How well do first-principles methods describe KYbP2O7 (P21/c)?

Volume
- calculated, DFT (r2SCAN): 15.25 Å³/atom
- experiment: 15.17 Å³/atom (298 K, diffraction)